With PBE, we obtain for TaB (Pnma) a shear modulus of 211.9 GPa and a Young's modulus of 510 GPa.
Calculations on AuYSi (P6₃/mmc) with r2SCAN yield a volume of 21 Å³/atom. Measurements on AuYSi (P63mc) find a volume of 20.03 Å³/atom (diffraction).